Q: What does HSEsol give for W4Te7S in Pm (-1.5% biaxial strain in the (001) plane)?
A: The N(E) within ~0.4 eV of E_F is 0.133 states/eV per atom.

Task: estimate the MVS result for RhCo3 in P-6m2.
Answer: calculated E_g 0.00 eV

Q: What does AM05 give for V3Fe in #223?
A: The N(E) within ~0.2 eV of E_F is 0.801 states/eV per atom.

Task: estimate the MS-B86bl result for In3Al2B3P8 in #16 (+1% biaxial strain in the (010) plane).
Answer: effective mass of electrons 0.30 m_e

Q: What does r²SCAN give for Li2MgSnS4 in #82?
A: The volume is 22.2 Å^3/atom.

Q: What does MACE-MPA-0 (machine-learned potential) give for Sr2LaTaO6 in #12?
A: The bulk modulus K is 121 GPa.

Task: estimate the r²SCAN result for CoPd3GeSi3 in #6.
Answer: ΔE_f -0.44 eV/atom

Task: estimate the vdW-DF-C09 result for Nb.
Answer: volume 17.6 Å^3/atom
Experiment gives it a volume of 17.98 Å³/atom (diffraction).

Task: estimate the GGA-PBEsol result for MoMn3 in #63.
Answer: net magnetic moment μ 0.72 μ_B/atom

Q: What does TASK give for In6Te2Se3S in P3m1?
A: The hole eff. mass (directional harmonic avg.) is 0.295 m_e.

Q: What does LDA give for ordered In0.5Ga0.25Al0.25P in #160 (-0.8% biaxial strain in the (0001) plane)?
A: The hole eff. mass (directional harmonic avg.) is 0.207 m_e.

Q: What does r²SCAN give for Sn4Si3 in #160 (+1% biaxial strain in the (0001) plane)?
A: The volume is 28.7 Å^3/atom.

Q: What does GGA-PBEsol give for PtNi3Cu2 in P-3m1?
A: The N(E) within ~0.4 eV of E_F is 1.248 states/eV per atom, the spin polarization near the Fermi level is -34.41 %, the Hill-averaged shear modulus G_H is 85.33 GPa, the Young's modulus E in the Hill approximation is 225.7 GPa, the single-crystal elastic constant C11 is 354.9 GPa and the single-crystal elastic constant C12 is 145.2 GPa.

Q: What does GGA-PBEsol give for KCO2H in #63 (+2% biaxial strain in the (100) plane)?
A: The effective mass of electrons is 1.85 m_e.

Q: What does HSE06+D3 give for S in #15 (at 2 GPa)?
A: The calculated E_g is 3.03 eV.
Experimentally, S (Fddd) at ambient pressure has a band gap of 2.5 eV.

Q: What does HSE give for BeIn5O8 in #216?
A: The calculated E_g is 0.00 eV.

Q: What does GGA-PBEsol give for ordered Cs0.5Rb1.5PbSn in #6?
A: The Pb-site bond length averaged over the 2 nearest neighbours is 2.998 Å.

Task: estimate the r2SCAN+D3(BJ) result for Ti2PSe2 in #166.
Answer: calculated E_g 0.00 eV

Task: estimate the DD-RSH-CAM result for ordered Zr0.25Ti0.75O2 in #6.
Answer: calculated E_g^dir 5.301 eV

Q: What does GGA-PBEsol give for Ca3LaSe4 in #65 (-1.5% uniaxial strain along [010])?
A: The N(E) within ~0.2 eV of E_F is 0.259 states/eV per atom, the total energy per atom referenced to zero strain is 2.682 meV atom⁻¹ and the stress along the uniaxial loading direction (positive for tension) is -2.140 GPa.

Q: What does RS-DDH give for C6H4F4Br2P2 in #2 (at 3 GPa)?
A: The calculated E_g is 4.23 eV.

Task: estimate the WC result for WMnFeGa in #216.
Answer: volume 12.4 Å^3/atom

Task: estimate the r²SCAN result for YAuPb in #194 (on the lattice of YCuPb).
Answer: N(E) within ~0.2 eV of E_F 0.435 states/eV per atom

Task: estimate the GGA-PBEsol result for Ti4CoPt in #123.
Answer: shear sound speed (polycrystalline) 2.793 km/s and Debye temperature Θ_D from the average sound velocity 381.0 K